Simulation summary

compound & symmetry & method & remark & result & experiment \\
\hline
orthorhombic potassium trihydrogen selenite & Pbcn, No. 60 & optB86b-vdW & - & a-axis length 15.986 Å; b 6.163 Å; cell length c 6.304 Å & - \\
wakefieldite (yttrium orthovanadate) & - & vdW-DF-cx & - & a-axis length 7.120 Å; cell length c 6.265 Å & a = 7.12, c = 6.29 Å (zircon) \\
orthorhombic Ca10Ge16B6O51 & Pba2, No. 32 & BLYP & - & a-axis length 15.444 Å; b 26.953 Å; cell length c 4.820 Å & - \\
rhombohedral Na3Li(SO4)2·6H2O & R3c, No. 161 & MS2 & - & a-axis length 8.409 Å; cell length c 30.158 Å & a = 8.44, c = 30.19 Å \\
palladium cobaltate delafossite & - & PBEsol & - & a-axis length 2.815 Å; cell length c 17.620 Å & a = 2.83, c = 17.73 Å (3R delafossite, 300 K) \\
NaCl-type rubidium iodide & - & r2SCAN & - & a-axis length 7.404 Å & a = 7.34 Å \\
orthorhombic Sr2Si5N8 & Pmn2_1, No. 31 & r2SCAN & - & a-axis length 5.707 Å; b 6.834 Å; cell length c 9.331 Å & - \\
rocksalt lanthanum antimonide & Fm-3m, No. 225 & BLYP & - & a-axis length 6.676 Å & a = 6.501 Å \\
tetragonal potassium sodium tin selenide (K3NaSn3Se8) & P4/nbm, No. 125 & PBEsol & - & a-axis length 8.089 Å; cell length c 13.690 Å & - \\
NbI5 & P-1 & revPBE & it relaxed far from the starting structure & a-axis length 9.562 Å; b 10.896 Å; cell length c 12.349 Å; unit cell angle ∠(b, c) 113.45 deg; β 82.77 deg; lattice angle γ 120.74 deg & a = 7.591, b = 10.322, c = 6.977 Å (X-ray diffraction, on the paper's own axes) \\
Au & Fm-3m & BLYP & - & a-axis length 4.268 Å & a = 4.08 Å (fcc) \\
tetragonal Cu3SbSe4 & I-42m, No. 121 & optB88-vdW & - & a-axis length 5.725 Å; cell length c 11.428 Å & a = 5.654, c = 11.256 Å (tetragonal) \\
monoclinic WO2 & P21/c & HSEsol & - & a-axis length 5.507 Å; b 4.883 Å; cell length c 5.627 Å; β 121.00 deg & a = 4.86, c = 2.77 Å (distorted rutile, rutile-type subcell of distorted structure, on the paper's own axes) \\
tetragonal cobalt antimonate & P4_2/mnm, No. 136 & r2SCAN+D4 & - & a-axis length 4.649 Å; cell length c 9.314 Å & a = 4.654, c = 9.28 Å (trirutile) \\
calcite-type nickel carbonate & - & HSE06+D3 & D3 may have made this false & a-axis length 4.581 Å; cell length c 14.643 Å & a = 4.598, c = 14.723 Å (calcite type, 299 K, X-ray diffraction) \\
cubic sodium silicide (Na3Si17) & Fd-3m, No. 227 & optB86b-vdW & - & a-axis length 14.756 Å & a = 14.717 Å (single crystal, X-ray diffraction from) \\
PdGa & P213 & PBE & - & a-axis length 4.962 Å & a = 4.89 Å (FeSi type) \\
CsPbI2Br & Pnma & LDA & - & a-axis length 8.841 Å; b 11.345 Å; cell length c 8.257 Å & - \\
cubic Bi12GeO20 & I23, No. 197 & r2SCAN+D4 & - & a-axis length 10.139 Å & a = 10.146 Å (body-centred cubic) \\
zincblende gallium arsenide & - & OFR2 & - & a-axis length 5.647 Å & a = 5.654 Å (zincblende) \\
α-lanthanum sulfide & - & r2SCAN & - & a-axis length 7.628 Å; b 4.163 Å; cell length c 15.918 Å & a = 7.66, b = 4.22, c = 15.95 Å (diffraction, on the paper's own axes) \\
TlBiS2 & R-3m & r2SCANh & - & a-axis length 4.114 Å; cell length c 22.304 Å & a = 4.15 Å (rhombohedral, hexagonal axes) \\
CoP & Pnma & HSE06 & - & a-axis length 5.028 Å; b 3.210 Å; cell length c 5.499 Å & a = 5.076, b = 3.281, c = 5.599 Å (diffraction, on the paper's own axes) \\
Mn3O4 & I41/amd & r2SCANh & - & a-axis length 5.743 Å; cell length c 9.440 Å & a = 5.762, c = 9.47 Å (hausmannite) \\
K2Ca(CO3)2 & R-3m & AM05 & - & a-axis length 5.394 Å; cell length c 18.343 Å & a = 5.387, c = 18.16 Å (diffraction) \\
zincblende zinc selenide & - & r2SCAN+rVV10 & - & a-axis length 5.641 Å & a = 5.653 Å (diamond-like) \\
tetragonal lanthanum silicide (La3Si2) & P4/mbm, No. 127 & AM05 & - & a-axis length 7.833 Å; cell length c 4.365 Å & a = 7.87, c = 4.5 Å \\
orthorhombic thallium lead iodide & Cmcm, No. 63 & r2SCAN & - & a-axis length 4.662 Å; b 15.213 Å; cell length c 11.913 Å & a = 4.625, b = 14.885, c = 11.857 Å (diffraction, on the paper's own axes) \\
NaCl-type gadolinium arsenide & - & PBE+D3 & - & a-axis length 5.811 Å & a = 5.864 Å \\
monoclinic barium aluminum selenide (BaAl4Se7) & Pc, No. 7 & r2SCAN+D3 & - & a-axis length 7.645 Å; b 6.520 Å; cell length c 14.696 Å; β 121.15 deg & - \\
ThSi2-type barium digermanide & - & BLYP & - & a-axis length 4.948 Å; cell length c 15.219 Å & a = 4.769, c = 14.737 Å (diffraction) \\
full-Heusler Ru2TiGe & - & LAK & - & a-axis length 6.107 Å & a = 6.034 Å (polycrystal, 300 K, powder X-ray diffraction) \\